Task: estimate the PBE result for Ge1 O8 Si1 Zr2 [Imm2].
Answer: cell volume per atom 11.0 Å³/atom

Task: estimate the SevenNet-0 (machine-learned potential) result for H2 Na1 O2 Rb1 [Pm].
Answer: cell volume per atom 17.2 Å³/atom

Q: What does PET-OMat-S (machine-learned potential) give for hafnium(IV) oxide [P42/nmc] (+0.5% uniaxial strain along [001])?
A: The cell volume per atom is 11.3 Å³/atom.
As measured, unstrained HfO2 (P21/c) has a volume of 11.53 Å³/atom (diffraction).

Task: estimate the PBE result for Ba3 Ga1 O7 P1 [P63mc].
Answer: cell volume per atom 18.5 Å³/atom

Task: estimate the MACE-MPA-0 (machine-learned potential) result for Ge1 O8 Si2 Sn1 [P3m1].
Answer: cell volume per atom 20.7 Å³/atom

Q: What does MACE-MPA-0 (machine-learned potential) give for O4 Si1 Sn1 [Pnc2]?
A: The cell volume per atom is 10.2 Å³/atom.

Task: estimate the LDA result for Ge1 Si1 Sn2 [P-4m2].
Answer: cell volume per atom 26.5 Å³/atom

Task: estimate the PBE+U result for Sm2CoMnO6 [P21/c].
Answer: cell volume per atom 11.7 Å³/atom

Task: estimate the PBE result for scheelite-type calcium selenate.
Answer: cell volume per atom 13.0 Å³/atom

Task: estimate the PET-MAD-S 1.6 (machine-learned potential) result for silver thioaluminate [P3m1].
Answer: cell volume per atom 18.4 Å³/atom
When AgAlS2 (P3m1) is measured, the volume is 18.14 Å³/atom (diffraction).

Task: estimate the PBE result for Cd5 Hg1 S3 Se3 [Cm].
Answer: cell volume per atom 28.5 Å³/atom

Task: estimate the SevenNet-l3i5 (machine-learned potential) result for delafossite copper indium oxide (-1.6% biaxial strain in the (11-20) plane).
Answer: cell volume per atom 14.0 Å³/atom
In the lab, unstrained CuInO2 (R-3m) shows a volume of 13.60 Å³/atom (diffraction).